Computed values

formula & space group & case & method & remark & result & measured \\
\hline
ScInSe$_3$ & P2$_1$/m & - & TASK & - & calculated lowest direct band-gap energy E$_{dir}$ 2.330 eV & - \\
GeScSbSe & P3m1 & - & rVV10 & - & polycrystalline shear modulus in the Voigt-Reuss-Hill approximation 6.01 GPa; VRH-averaged elastic modulus E 16.77 GPa; elastic tensor component C$_{11}$ 56.57 GPa; elastic tensor component C$_{12}$ 24.72 GPa; elastic tensor component C$_{13}$ 16.04 GPa & - \\
YInSi2O7 & C2 & - & HSE06 & - & calculated electronic band gap 5.51 eV & - \\
Zr3PtCu2Zn3 & P-62m & - & PET-OMat-S (machine-learned potential) & doubtful: it relaxed to a cell whose proportions differ from the given one's by over 8% & bulk modulus K 127 GPa & - \\
NiCdGa & Amm2 & - & r2SCAN & - & minimum optical phonon frequency ω$_{min}$ at the Γ point (imaginary modes negative) 52.68 cm-1 & - \\
In$_2$GaAl$_3$As$_4$Sb$_2$ & Cm & - & PBEsol & - & aggregate compressional wave velocity V$_P$ 4.480 km/s; polycrystalline transverse sound velocity 2.468 km/s; elastic Debye temperature θ$_D$ 274.6 K & - \\
CoAsO$_4$ & C2/m & - & r²SCAN+D3(BJ) & doubtful & harmonic average of the effective mass of holes over crystal directions 4.154 m_0 & - \\
TaNbGe & Fmmm & ε = +2% along [001], all other strain components zero & HSE06 & without LO-TO splitting & highest-frequency Γ mode without LO–TO splitting 299 cm-1 & - \\
Cd$_3$PbSe$_4$ & Pm$\bar{3}$m & - & r2SCAN & - & E$_{form}$ -0.62 eV per atom & - \\
thortveitite (Sc2Si2O7) & C2/m & - & PBEsol & - & minimum optical phonon frequency ω$_{min}$ at the Γ point (imaginary modes negative) 140.3 cm-1; mean phonon thermal conductivity κ$_{ph}$ at a temperature of 300 K 9.037 W/(m·K); direction-averaged lattice contribution to the thermal conductivity at room temperature with every element isotopically pure 9.049 W/(m·K) & thermal conductivity = 9.3 W/(m K) (polycrystal, 295 K, steady-state thermoreflectance) \\
AlSiCN & P3m1 & - & r2SCAN & - & calculated lowest direct band-gap energy E$_{dir}$ 4.821 eV & - \\
In2Al2P3As & P-4m2 & +3% uniaxial strain along [110] & r2SCAN & without LO-TO splitting & highest-frequency Γ mode without LO–TO splitting 412 cm-1 & - \\
NbAl$_7$ & Fm$\bar{3}$m & - & PBEsol & - & minimum optical phonon frequency ω$_{min}$ at the Γ point (imaginary modes negative) 107.5 cm-1; electron MFP at room temperature 3.889 nm & - \\
Sn$_2$PbSi & P3m1 & P = 3 GPa & r2SCAN & - & volumetric strain -5.696 % & - \\
BaSrCdF$_6$ & Imm2 & - & r2SCAN & - & cell volume per atom 16.2 Å³ per atom & - \\
AgCu$_2$Sn$_2$ & P$\bar{6}$m2 & - & rVV10 & - & cell volume per atom 20.8 Å³ per atom & - \\
NiSiS3 & C2/m & - & rVV10 & - & harmonic average of the effective mass of holes over crystal directions 1.798 m_0; polycrystalline shear modulus in the Voigt-Reuss-Hill approximation 14.06 GPa; VRH-averaged elastic modulus E 36.59 GPa; Poisson's ratio (Voigt–Reuss–Hill average) 0.301 & - \\
LuOs$_2$Al$_2$B & P4/mmm & - & PET-OMat-S (machine-learned potential) & - & polycrystalline shear modulus in the Voigt-Reuss-Hill approximation 88.83 GPa; VRH-averaged elastic modulus E 224.9 GPa; elastic tensor component C$_{11}$ 397.1 GPa; elastic tensor component C$_{12}$ 76.17 GPa; elastic tensor component C$_{13}$ 62.90 GPa; elastic tensor component C$_{33}$ 269.5 GPa & - \\
TaRuIrAl & Pmmm & in the TaRuIrCo lattice & r2SCAN & - & average DOS within approximately ±0.2 eV of the Fermi level 0.685 states/eV per atom; average v$_F$ 4.427 10⁵ m/s & - \\
Ag$_3$TaSSe$_3$ & R3m & -2.25% (0001) biaxial strain, out-of-plane dimension fixed & PET-OMat-S (machine-learned potential) & - & elastic strain energy 4.689 meV/atom; mean in-plane stress σ$_∥$ (positive = tensile) -1.170 GPa & - \\
Ca$_2$MgAl$_6$C$_6$ & P$\bar{3}$1m & - & WC & - & electron effective mass 0.39 m_0 & - \\
LiHgBiF6 & P3 & +1% uniaxial strain along [0001] & LDA & - & calculated electronic band gap 3.02 eV & - \\
BaHfIrAl & F$\bar{4}$3m & - & HSE06 & doubtful: two programs disagree under PBEsol & crystal density 11.01 g/cm³ & - \\
layered hexagonal MgMoN$_2$ & - & (0001)-plane biaxial strain: +3% & LDA & - & calculated lowest direct band-gap energy E$_{dir}$ 1.458 eV & - \\
WNb$_2$Al$_9$ & Fmmm & - & PBEsol & - & calculated electronic band gap 0.00 eV & - \\
Sr$_2$CdSi & Amm2 & in the Sr$_2$InSi lattice & HSEsol & - & calculated electronic band gap 0.00 eV & - \\
Ag$_2$TeF$_6$ & R$\bar{3}$ & - & r²SCAN+D3(BJ) & - & crystal density 5.711 g/cm³; ⟨d$_{NN}$⟩ 2.171 Å; unit-cell parameter a 6.312 Å; c-axis lattice parameter 11.56 Å; average distance from the F site to its 3 nearest neighbors 2.349 Å & - \\
Rh$_2$ZnIn & P4/mmm & - & vdW-DF2 & - & calculated electronic band gap 0.00 eV & - \\
HfTi3Ga2N2 & P3m1 & on the lattice of HfV3Ga2N2 & HSE06 & - & average DOS within approximately ±0.2 eV of the Fermi level 0.276 states/eV per atom & - \\
Rb$_2$LiBi & Cmcm & - & WC & - & cell volume per atom 40.4 Å³ per atom & - \\
InGa$_2$AlAs$_4$ & Amm2 & - & r2SCAN & - & maximum phonon frequency at Γ (simulation cell) 353.0 cm-1; ΔE$_{mix}$ vs. Amm2 In$_3$AlAs$_4$ and Amm2 Ga$_3$AlAs$_4$ 17.90 meV/atom & - \\
ScSbNi$_2$O$_6$ & R3 & - & HSE06 & not the ground state & calculated electronic band gap 4.24 eV & - \\